Formula  Space group  System  experiment  Functional  Remark  Result
hexagonal Nb5N6  P63/mcm  -1.5% biaxial strain in the (0001) plane  -  r2SCAN meta-GGA  -  out-of-plane strain ε⊥ for the (0001) orientation 0.881 %
monoclinic CrMn3O8  C2/m  +0.8% uniaxial strain along [001]  -  optB88-vdW  -  computed energy band gap 0.00 eV
monoclinic InGaO3  Cm  +1.5% shear strain between [010] and [100]  -  DFT (PBE)  -  mean nearest-neighbor separation 1.977 Å; d_min(Ga–first shell) 1.899 Å; maximum first-shell bond length around gallium 2.125 Å
hexagonal distrontium germanide (Sr2Ge)  P63/mmc  -  -  DFT (PBEsol)  -  density ρ 4.428 g/cc; mean nearest-neighbor separation 3.275 Å; lattice parameter a 5.376 Å; unit cell dimension c 7.428 Å; mean radius of the first coordination shell around the strontium site 3.538 Å
gallium(III) nitride (GaN)  -  +1% uniaxial strain along [11-20]  unstrained GaN (P63mc): volume 11.52 Å³/atom (diffraction)  Tersoff (force field)  -  V/N 11.4 Å³ per atom
hexagonal PbGe  P63mc  on the lattice of SnGe  -  DFT (PBE)  -  electronic DOS in a window of about ±0.2 eV centered on the Fermi energy 0.121 states/eV per atom
orthorhombic MnAl2Te4  Fmm2  -  -  r2SCAN meta-GGA  -  largest atomic spin magnetic moment 4.295 Bohr magnetons
GeSSe  -  sheet, +1.6% biaxial strain in its plane  -  HSE06 hybrid DFT  -  computed minimum vertical band gap 1.487 eV
monoclinic Pb3TeO6  P21/m  -  -  rev-vdW-DF2  -  V/N 18.2 Å³ per atom
AgIn2  Fm-3m  -  AgIn2 (I4/mcm): volume 22.17 Å³/atom (diffraction)  PET-OMat-S (machine-learned potential)  -  V/N 25.3 Å³ per atom
trigonal Zr3Mo2AlN6  P3m1  +3% uniaxial strain along [0001]  -  DFT (PBEsol)  -  mean transverse strain ε_trans -0.729 %
copper (Cu)  -  -  shear modulus 46 GPa (99.90% pure), Young's modulus 123 GPa (approximate), C11 168.4 GPa (single crystal, 300 K, adiabatic), C12 122.1 GPa (fcc)  RPBE  -  electronic DOS in a window of about ±0.2 eV centered on the Fermi energy 0.311 states/eV per atom; mean magnitude of the group velocity on the Fermi surface 10.79 10⁵ m/s; polycrystalline shear modulus in the Voigt-Reuss-Hill approximation 46.50 GPa; isotropic Young's modulus in the Voigt–Reuss–Hill (VRH) scheme 123.9 GPa; elastic modulus C11 155.3 GPa; elastic modulus C12 107.0 GPa
Ge8S3Se4Te  Pm  +3% shear strain between [001] and [010]  -  rev-vdW-DF2  -  harmonic average of the effective mass of holes over crystal directions 0.467 m0; strain-induced change in total energy 0.829 meV per atom; shear stress component 0.371 GPa
orthorhombic Sb2TiFeO6  Pmm2  -  -  SevenNet-l3i5 (machine-learned potential)  not the ground state; without LO-TO splitting  highest phonon wavenumber at q = 0 (without LO–TO splitting) 873 cm-1
cubic Ba2ZrTiO6  Fm-3m  at 15 GPa  -  DFT (PBE)  -  orientationally averaged electronic relative permittivity εr,∞ 5.596
hexagonal ordered W0.5Mo0.5Co3  P-6m2  -2% uniaxial strain along [11-20]  -  vdW-DF2  -  electronic DOS in a window of about ±0.2 eV centered on the Fermi energy 0.730 states/eV per atom; spin polarization around the Fermi energy -10.25 %; largest atomic spin magnetic moment 0.381 Bohr magnetons
MgLaLuO4  I4mm  -  -  MACE-MPA-0 (machine-learned potential)  without LO-TO splitting  highest phonon wavenumber at q = 0 (without LO–TO splitting) 762 cm-1
Ga2SeTe2  -  nanosheet  -  BLYP  -  work function φ 4.76 eV
B4As3Sb  Cm  -2% biaxial strain in the (001) plane  -  PET-MAD-S 1.6 (machine-learned potential)  -  V/N 14.3 Å³ per atom
monoclinic GeSn2N4  Pm  -  -  MACE-MPA-0 (machine-learned potential)  -  V/N 15.6 Å³ per atom
cubic FeCo  Pm-3m  on the lattice of TiCo  unstrained FeCo (Pm-3m): saturation moment per atom 2.42 μB (ordered alloy)  SCAN  -  magnetic moment per atom 2.47 μB/atom
orthorhombic AuTe2I  Pmma  -  volume 30.24 Å³/atom (diffraction)  DFT (PBEsol)  -  V/N 29.9 Å³ per atom
rock-salt tantalum monocarbide  -  -  -  rSCAN  -  electronic DOS in a window of about ±0.2 eV centered on the Fermi energy 0.302 states/eV per atom; mean magnitude of the group velocity on the Fermi surface 9.995 10⁵ m/s
hcp yttrium  -  at 4.5 GPa  -  r2SCAN meta-GGA  -  electronic DOS in a window of about ±0.2 eV centered on the Fermi energy 1.753 states/eV per atom